First-principles data

When Pt2CuAl (space group P2/m) is calculated with OFR2, the density of electronic states g(E) within roughly 0.2 eV on either side of the Fermi level is 0.458 states/eV per atom and the average Fermi velocity is 5.002 10⁵ m/s. We ran PBEsol on Ca<sub>2</sub>AgCuS<sub>2</sub>F<sub>2</sub> (space group P-4m2, tetragonal) and found that its volume per atom is 16 Å³/atom. When Pt<sub>2</sub>CuAl<sub>4</sub> (space group R-3m, rhombohedral) is calculated with HSE06, the calculated energy band gap is 0.0 eV. We ran HISS on Sr3As2 (space group R-3c) and found that its conduction-band effective mass is 0.21 m_0. When SiO2 (P42/mnm) is measured, the optical gap is 8.75 eV (single crystal, 290 K, optical absorption threshold). When fluorite-type SiO<sub>2</sub> (space group Fm-3m, cubic) is calculated with DD-PBE0, the calculated direct gap E<sub>g</sub>,dir is 4.387 eV. We ran r²SCAN on AuCu2GaTe4 (space group Fmm2) and found that its a-axis lattice constant is 8.529 angstrom, its cell length b is 8.555 angstrom, its c-axis length is 11.97 angstrom, its density is 6.877 g/cm^3 and its mean nearest-neighbor separation is 2.578 angstrom. When CsKO<sub>8</sub>BrCl (space group R3m, rhombohedral) is calculated with SCAN, the calculated direct gap E<sub>g</sub>,dir is 4.221 eV. When Hg<sub>6</sub>S<sub>2</sub>SeTe<sub>3</sub> (space group Pmmm, orthorhombic) is calculated with HSE06, the calculated energy band gap is 0.0 eV. We ran PBEsol on Ti2Ta2CoAl7 (space group Imm2) and found that its volume per atom is 15 Å³/atom. When Be5Fe (space group F-43m) (+3% uniaxial strain along [001]) is calculated with TM, the volume per atom is 8 Å³/atom. When Fe<sub>4</sub>Pt<sub>6</sub>CoNi (space group P4/mmm, tetragonal) (at 6 GPa) is calculated with r²SCAN, the density of electronic states g(E) within roughly 0.4 eV on either side of the Fermi level is 0.718 states/eV per atom, the near-E<sub>F</sub> spin polarization is -57.06 % and the highest spin magnetic moment among all atomic sites is 3.242 μB. We ran sX-LDA on NdY<sub>2</sub>O<sub>4</sub>Cl (space group P4/mmm, tetragonal) and found that its magnetic moment is 0.4 μ_B/atom. When AuCd<sub>2</sub>InSe<sub>4</sub> (space group Cm, monoclinic) is calculated with HSE06, the conduction-band effective mass is 0.08 m_0. When In<sub>2</sub>ZrCl<sub>6</sub> (space group P-31m, trigonal) (at 6 GPa) is calculated with vdW-DF-cx, the volume per atom is 24 Å³/atom. When KLiZnS<sub>2</sub> (space group I-4m2, tetragonal) (on the lattice of RbLiZnS2) is calculated with HSE06, the calculated energy band gap is 3.5 eV. Measurements on C26H10F2N4S2 (P-1) at ambient pressure find a volume of 11.63 Å³/atom (298 K, diffraction). When C<sub>26</sub>H<sub>10</sub>F<sub>2</sub>N<sub>4</sub>S<sub>2</sub> (space group P-1, triclinic) (at 2 GPa) is calculated with HSE06+D3, the volume per atom is 10 Å³/atom. When ScAl<sub>3</sub>S<sub>4</sub>F<sub>4</sub> (space group P3m1, trigonal) is calculated with GAM (remark: doubtful), the directional harmonic mean hole mass ⟨1/m<sub>h</sub>*⟩⁻¹ is 3.289 m_0. When Rb<sub>2</sub>Sb<sub>2</sub>SSe<sub>3</sub> (space group P1, triclinic) is calculated with PBEsol, the bulk modulus K is 14 GPa. When Pt3ZnPbSb (space group Amm2) is calculated with r²SCAN, the volume per atom is 20 Å³/atom. When Hf<sub>4</sub>Fe<sub>3</sub>Ir (space group P4/mmm, tetragonal) is calculated with vdW-DF-cx, the density of electronic states g(E) within roughly 0.2 eV on either side of the Fermi level is 0.597 states/eV per atom and the highest spin magnetic moment among all atomic sites is 0.515 μB. We ran r²SCAN on Cu<sub>2</sub>Ni<sub>2</sub>Al<sub>5</sub>Si<sub>3</sub> (space group Fmm2, orthorhombic) and found that its volume per atom is 14 Å³/atom. When Mn<sub>6</sub>Te<sub>5</sub>S (space group R32, rhombohedral) is calculated with PBEsol (remark: not the ground state), the volume per atom is 20 Å³/atom. We ran PET-OMat-S (machine-learned potential) on Ni<sub>2</sub>AgRu<sub>4</sub> (space group Imm2, orthorhombic) and found that its heat of formation is 0.2 eV/atom. When TiCo<sub>2</sub>Al<sub>5</sub> (space group I4/mmm, tetragonal) is calculated with MACE-MPA-0 (machine-learned potential), the volume per atom is 14 Å³/atom. We ran MEAM (force field) on Fe<sub>5</sub>Co<sub>4</sub>Ni (space group P4/m, tetragonal) and found that its stiffness matrix element C44 is 152.9 GPa, its ν (Hill average) is 0.344, its polycrystalline P-wave velocity is 6.104 km s⁻¹, its polycrystalline shear wave velocity is 2.976 km s⁻¹ and its Debye temperature Θ<sub>D</sub> from the average sound velocity is 439.3 K. We ran HSE06 on HgBr<sub>3</sub> (space group C2, monoclinic) and found that its conduction-band effective mass is 0.54 m_0. When Ti<sub>5</sub>Al<sub>11</sub> (space group P4mm, tetragonal) (+3.6% uniaxial strain along [110]) is calculated with r²SCAN, the strain averaged over the two transverse directions is -0.662 %. We ran N12 on MgCdHg<sub>2</sub>Se<sub>4</sub> (space group R3m, rhombohedral) (R3m order with 40% unlike pairs) (remark: doubtful: it includes the strain energy of another functional's geometry) and found that its total energy with respect to the R3m configuration with 20% unlike-atom pairs is 0.537 meV per atom. When TaNb2Mn3 (space group P4/mmm) is calculated with MS-PBEl, the density of electronic states g(E) within roughly 0.4 eV on either side of the Fermi level is 0.325 states/eV per atom. When KMgBiBr6 (space group P312) (at 3 GPa) is calculated with rSCAN, the volume per atom is 31 Å³/atom. We ran HSE06 on Sc3CuSiS7 (space group P63) (+1.12% shear strain between [1-100] and [11-20]) and found that its calculated energy band gap is 2.6 eV. When CdHg5S2Te4 (space group P3m1) is calculated with PET-OMat-S (machine-learned potential), the volume per atom is 33 Å³/atom.